Calculated properties

Ga2Te3 (I41md); PET-OMAD-S (machine-learned potential); mean atomic volume: 34.6 Å^3/atom
Nb2W2MoC5 (P3m1); DFT-PBEsol; near-Fermi-level density of states (DOS, window half-width ≈ 0.2 eV): 0.421 states/eV per atom; GH: 195.5 GPa; aggregate Young's modulus Y (VRH): 493.9 GPa; C11: 587.1 GPa; C12: 234.4 GPa; C13: 162.4 GPa
Zr₂N₂Te (P6₃/mmc), -2% biaxial strain parallel to (0001); DFT-HSE06; mean atomic volume: 16.1 Å^3/atom
Ti2Se (P63/mmc), -3.6% biaxial strain in the (0001) plane; DFT-HSE06; mean atomic volume: 16.3 Å^3/atom [lab value: unstrained Ti2Se (Pnnm): volume = 16.46 Å³/atom (diffraction)]
AuGaSSe (P6₃mc), using the InGaSSe cell parameters; HSE06+D3(BJ) (remark: without LO-TO splitting); highest Γ-point phonon frequency: 302 cm^-1
ordered Hf₀.₂₅Zr₀.₇₅Pd₂ (Immm); DFT-PBEsol (remark: without LO-TO splitting); highest Γ-point phonon frequency: 197 cm^-1
MoIr5 (Cmmm); PET-OMat-S (machine-learned potential) (remark: without LO-TO splitting); highest Γ-point phonon frequency: 227 cm^-1
GdGa₃O₆ (R3), under uniaxial strain of +1.2% in the [0001] direction; DFT-r2SCAN; mean atomic volume: 10.8 Å^3/atom
Ti₂CS (R3m); WC; mean atomic volume: 12.2 Å^3/atom [lab value: Ti2CS (P63/mmc): volume = 12.49 Å³/atom (diffraction)]
C6Br4O6Ru2 (C2/m), at 1 GPa; r2SCAN+rVV10; mean atomic volume: 17.8 Å^3/atom
BaSrAuBi (F-43m); EV93; reciprocal of the direction-averaged inverse hole effective mass: 0.230 m0
MoNi₂ (Cmcm); DFT-PBEsol; near-Fermi-level density of states (DOS, window half-width ≈ 0.2 eV): 0.840 states/eV per atom; GH: 98.08 GPa; aggregate Young's modulus Y (VRH): 261.3 GPa; Poisson's ratio νH in the Hill approximation: 0.332; aggregate compressional wave velocity VP: 6.271 km/s; isotropic aggregate VS: 3.143 km/s
Sc₃C (P6₃/mcm), using the Sc₃O cell parameters; DFT-r2SCAN; near-Fermi-level density of states (DOS, window half-width ≈ 0.2 eV): 1.304 states/eV per atom
ordered Ti₀.₂Zr₀.₈S₀.₆Se₁.₄ (P3m1); rVV10; ΔHf: -1.38 eV per atom
Rh₄AgLi (Pmmm), strained +1.2% in shear between [010] and [001]; HISS+SOC; near-Fermi-level density of states (DOS, window half-width ≈ 0.2 eV): 0.532 states/eV per atom; energy difference ΔE with respect to the unstrained lattice: 0.600 meV per atom; shear stress σs: 1.148 GPa
Li₃BiS₄ (I4̄2m); PET-OMAD-S (machine-learned potential); mean atomic volume: 22.0 Å^3/atom
1T-MnSe2 (P-3m1), +0.75% biaxial strain in the (0001) plane; MS-PBEl; theoretical band gap: 0.00 eV
In₄BiSb₃ (I4mm), at 0.5 GPa; sX-LDA; theoretical band gap: 0.00 eV
HgCu2Bi (Pmmn); PET-OMat-S (machine-learned potential); ΔHf: 0.17 eV per atom
Nb₃Au₂ (I4/mmm), under uniaxial strain of +1.5% in the [100] direction; DFT-r2SCAN; lowest Γ-point phonon frequency excluding acoustic modes (imaginary reported as negative): 88.95 cm^-1
Sr2CrNbO6 (C2/m), +1% uniaxial strain along [010]; PET-OMat-S+D3(BJ) (machine-learned potential) (remark: not the ground state); mean atomic volume: 12.6 Å^3/atom
gallium monoxide (Immm), at 8 GPa; DFT-HSE06; theoretical direct gap Eg,dir: 3.689 eV
BaLa₂Hg₃ (P4/mmm); HSEsol; lowest Γ-point phonon frequency excluding acoustic modes (imaginary reported as negative): 40.36 cm^-1
15R-SiC (R3m), +1.6% uniaxial strain along [11-20]; DFT-HSE06; lattice parameter along the a axis: 3.078 Å; lattice parameter c: 37.66 Å; crystal density: 3.202 g/cm³; average nearest-neighbour interatomic distance: 1.883 Å; minimum distance from C to its nearest neighbors: 1.882 Å; maximum distance from C to its first-shell neighbors: 1.896 Å [lab value: unstrained SiC (15R, R3m): a = 3.079 Å, density = 3.21 g/cm³]